Simulation summary

PET-MAD-S 1.6 (machine-learned potential) predicts that intermetallic MoAl₄ (space group I4/m, tetragonal) has an atomic volume of 15.0 Å3/atom.
r2SCAN gives barium aluminum hafnium oxide (BaAl₂Hf₂O₈) (space group P3̄, trigonal) (on the lattice of BaAl2Ti2O8) an elastic stiffness c13 of 88.57 GPa, an elastic stiffness c33 of 130.9 GPa, an elastic stiffness c44 of 15.33 GPa, a Poisson's ratio from the Hill-averaged bulk and shear moduli of 0.414, a vL (polycrystal) of 5.010 km s⁻¹ and a transverse elastic wave velocity in the polycrystal of 1.915 km s⁻¹.
As measured, C18H8N4O2 (C2/m) at ambient pressure has a volume of 10.04 Å³/atom (296 K, diffraction). r2SCAN+D4 predicts that C₁₈H₈N₄O₂ (space group C2/m, monoclinic) (at 4 GPa) has an atomic volume of 8.3 Å3/atom.
SCAN predicts that intermetallic W₂CrMn (space group Fm3̄m, cubic) has a density of states within about 0.2 eV of the Fermi energy of 0.682 states/eV per atom and an average vF of 3.875 10⁵ m/s.
When unstrained Ar (Fm-3m) is measured, the optical gap is 12.06 eV (n=1 exciton in vacuum-ultraviolet absorption). DSH predicts that fcc Ar (space group Fm-3m) (+1.6% biaxial strain in the (111) plane) (remark: doubtful: the differences between the cells may be largely numerical noise or rounding) has a calculated E_gap of 14.76 eV.
HSE06 gives Rb₂SeI₆ (space group Fm3̄m, cubic) a calculated smallest valence-to-conduction band gap at the same k-point of 1.915 eV, a Voigt–Reuss–Hill shear modulus of 4.67 GPa, an isotropic Young's modulus in the Voigt–Reuss–Hill (VRH) scheme of 12.03 GPa, an elastic stiffness c11 of 13.85 GPa, an elastic stiffness c12 of 7.24 GPa and an elastic stiffness c44 of 5.89 GPa.
r2SCAN+D3(BJ) gives C4H20B4Cl2N2O6 (space group P-1) (+0.8% uniaxial strain along [010]) an atomic volume of 9.3 Å3/atom.
LDA predicts that In₂AlTeSe₂ (space group Cm, monoclinic) has an effective mass of electrons of 0.12 mₑ.
r2SCAN+D3(BJ) gives C₈H₇BrO₂ (space group P1̄, triclinic) (at 6 GPa) (remark: doubtful) a harmonic mean of the directional hole effective masses of 1.921 mₑ.
PBEsol predicts that silver tin indium telluride (AgSn₂InTe₄) (space group P2/m, monoclinic) (+3% biaxial strain in the (100) plane, other dimensions held) has a density of states within about 0.2 eV of the Fermi energy of 0.400 states/eV per atom, a strain energy of 16.70 meV/atom and an average in-plane normal stress (+ tensile, − compressive) of 3.115 GPa.
PBEsol+DMFT gives Sn₂CrTe₂F₂ (space group P4̄m2, tetragonal) (+4.5% biaxial strain in the (001) plane) (remark: not the ground state) a calculated E_gap of 0.00 eV.
r2SCAN gives intermetallic Nb₃Mo₅ (space group Imm2, orthorhombic) a density of states within about 0.2 eV of the Fermi energy of 0.489 states/eV per atom.
HSE06 predicts that TaVSi₂As₂ (space group P4mm, tetragonal) (+1.2% biaxial strain in the (110) plane) has a calculated E_gap of 0.00 eV.
r2SCAN predicts that Sc4SiSe2S (space group Pmmm) has a density ρ of 4.174 g cm⁻³ and an average nearest-neighbor distance ⟨dNN⟩ of 2.684 Å.
LAK predicts that 2H-YCuO2 (space group P63/mmc) (+2.4% biaxial strain in the (10-10) plane) has an effective mass of electrons of 0.74 mₑ.
LDA gives Cd2SSe (space group C2/m) (remark: doubtful: it includes the strain energy of another functional's geometry) an energy relative to the I41/amd ordering of -1.053 meV/atom.